Simulation summary

rhombohedral cesium germanium iodide / hybrid DFT (HSE06) / computed energy gap: 1.47 eV; vs experimental value: band gap 1.6 eV
hexagonal cadmium sulfide / optB88-vdW / computed energy gap: 1.00 eV; vs experimental value: band gap 2.4 eV (bulk)
triclinic Hg7InS6Cl5 (P-1, triclinic), at the r2SCAN+rVV10 geometry / HLE17 / computed energy gap: 1.95 eV; vs experimental value: Hg7InS6Cl5 (triclinic): band gap 2.54 eV
marcasite-type ruthenium diantimonide / B3LYP / computed energy gap: 0.95 eV; vs experimental value: band gap 0.33 eV (electrical transport)
monoclinic Bi4O3(BO3)2 (P2_1/c, monoclinic) / RPBE (remark: it relaxed far from the starting structure) / computed energy gap: 3.13 eV; vs experimental value: band gap 3.02 eV
γ-Ge3N4 (Fd-3m), on the r2SCAN structure / G0W0@r2SCAN / computed energy gap: 3.60 eV
orthorhombic Ba2SmInTe5 (Cmc2_1, orthorhombic), at the r2SCAN+rVV10 geometry / HISS (remark: 4f levels left out) / computed energy gap: 1.61 eV
rhombohedral bismuth telluride (R-3m, rhombohedral), at the r2SCAN+rVV10 geometry / HSE06 with spin-orbit coupling / computed energy gap: 0.09 eV; vs experimental value: band gap 0.15 eV (rhombohedral tetradymite, spectroscopy)
δ-NaAsSe2 / PBE+D3 / computed energy gap: 0.96 eV; vs experimental value: NaAsSe2 (gamma, monoclinic Pc): band gap 1.87 eV (powder, 300 K, diffuse reflectance)
anatase titanium dioxide / revTPSS / computed energy gap: 2.21 eV; vs experimental value: band gap 3.4 eV
cotunnite-type SnCl2 (Pnma), on the r2SCAN+rVV10 structure / QSGW / computed energy gap: 5.47 eV; vs experimental value: band gap 3.9 eV (300 K, diffuse reflectance)
cubic K2Zn(CN)4 (potassium tetracyanozincate) (Fd-3m, cubic) / BLYP / computed energy gap: 6.15 eV
calomel (mercurous chloride) / B3LYP / computed energy gap: 4.31 eV; vs experimental value: band gap 3.5 eV
YAG (YAG) / PBE+D3 / computed energy gap: 4.59 eV; vs experimental value: optical gap 6.4 eV (garnet, single crystal)
skutterudite EuOs4Sb12 / PBE0 / computed energy gap: 0.82 eV
BaCrO4 (Pnma), on the r2SCAN structure / PBE0 / computed energy gap: 5.16 eV; vs experimental value: band gap 2.63 eV